Computed values

Compound & Symmetry & Case & Functional & Remark & Result & experiment \\
\hline
Ti2TaNi2Al5 & P4/mbm, tetragonal & neutral antisite Al on the Ti sublattice (AlTi), 40-atom cell & DFT-PBEsol & - & density of states within about 0.4 eV of the Fermi energy 0.621 states/eV per atom & - \\
In2Al8As5Sb5 & P1, triclinic & Sn on the In site (SnIn) (next to 3 As and 1 Sb), 1 in 4 & hybrid DFT (HSE06) & - & theoretical ε(lowest unoccupied) − ε(highest occupied) 0.000 eV & - \\
IrNi5 & Amm2, orthorhombic & (010) surface plane, 5.1 Å film & DFT-PBEsol & - & work function 4.76 eV & - \\
Ba2La4As3N2 & I4/mmm, tetragonal & (101) surface plane, 9.5 Å film & DFT (r2SCAN) & - & γ_surf 0.69 J m-2 & - \\
CaMgAu4In2 & R-3m, rhombohedral & - & PET-OMat-S (machine-learned potential) & - & minimum optical phonon frequency ω_min at the Γ point (imaginary modes negative) 38.13 cm^-1 & - \\
IrPt & - & (001)-oriented film, about 8 Å thick, with Co for the outermost Ir & HISS & - & density of states within about 0.2 eV of the Fermi energy 0.356 states/eV per atom; DOS spin polarization near EF 14.59 %; largest single-site spin moment (m_max) 2.667 μB & - \\
In2S3 & P1, triclinic & Sb on the S site (SbS) (site 2 of 3), 1 in 21 & rVV10 & - & energy of substitution 2.34 eV & - \\
Pd2Au2Bi & P4/mbm, tetragonal & - & HSEsol & - & density of states within about 0.4 eV of the Fermi energy 0.349 states/eV per atom & - \\
Rb2PdAgF6 & I4/mmm, tetragonal & Ca on the Rb site (CaRb), 1 in 6 & DFT-PBEsol & - & density of states within about 0.4 eV of the Fermi energy 0.315 states/eV per atom & - \\
IrSn4 & P4/nbm & - & PET-OMAD-S (machine-learned potential) & - & single-crystal elastic constant C44 31.70 GPa; ν_VRH 0.309; vL (polycrystal) 3.568 km/s; polycrystalline shear wave velocity 1.877 km/s; elastic Debye temperature θD 220.8 K & IrSn4 (P3121): Debye temperature = 255 K (single crystal, calorimetric, low-temperature specific heat) \\
RuRhCo & P3m1, trigonal & Mn on the Rh site (MnRh), 1 in 9 & hybrid DFT (HSE06) & doubtful: it includes the strain energy of another functional's geometry & energy of substitution -0.07 eV & - \\
Mo2Sn3Te10 & C2/m, monoclinic & - & BLYP & doubtful: it includes the strain energy of another functional's geometry & ΔEf 0.10 eV/atom & - \\